Computed values

| Crystal | Symmetry | Case | Theory | Remark | Result | measured |
|---|---|---|---|---|---|---|
| K2EuGeSe5 | P2_1/c, No. 14 | - | vdW-DF3-opt2 | - | lattice parameter a 11.798 Å; b 9.885 Å; unit-cell edge length c 8.737 Å; unit cell parameter beta 89.58 ° | - |
| Cs2Cd3Te4 | Ibam, No. 72 | - | HSEsol | - | calculated minimum direct band gap 2.40 eV | band gap 2.45 eV (direct) |
| rock salt potassium bromide | - | - | vdW-DF3-opt2 | - | longitudinal elastic wave velocity 3.20 km/s; transverse sound velocity 1.78 km/s; Debye temperature 172 K | longitudinal speed of sound 3.08 km/s (298 K), transverse speed of sound 1.696 km/s (rock salt, single crystal, 300 K, Hill average of single-crystal constants, ultrasonic pulse), Debye temperature 174 K (cubic) |
| InPS4 | I-4, No. 82 | geometry optimized with r2SCAN | an optimally tuned hybrid with spin-orbit coupling | - | calculated VBM–CBM gap 4.09 eV | band gap 3.44 eV |
| zinc aluminate spinel | - | - | r2SCANh | - | static εr 8.4 | static permittivity 8.5 (spinel, ceramic, at microwave frequency) |
| orthorhombic perovskite samarium orthoferrite | - | - | PBE+D3 | in its own antiferromagnetic order; 4f moments left out | net magnetization 0.00 μB/atom | saturation moment per atom 0.0082 μB (orthoferrite, in a saturating field, weak ferromagnetic moment of canted antiferromagnet) |
| spinel cadmium chromium selenide | Fd-3m, No. 227 | - | r2SCAN+D4 | - | ΔEf -0.86 eV/atom | - |
| SrIn2As2 | P63/mmc | - | SCAN | - | lattice parameter a 4.247 Å; unit-cell edge length c 18.081 Å | a = 4.222, c = 18.11 Å (hexagonal EuIn2P2 type, single crystal, 200 K, single-crystal X-ray diffraction) |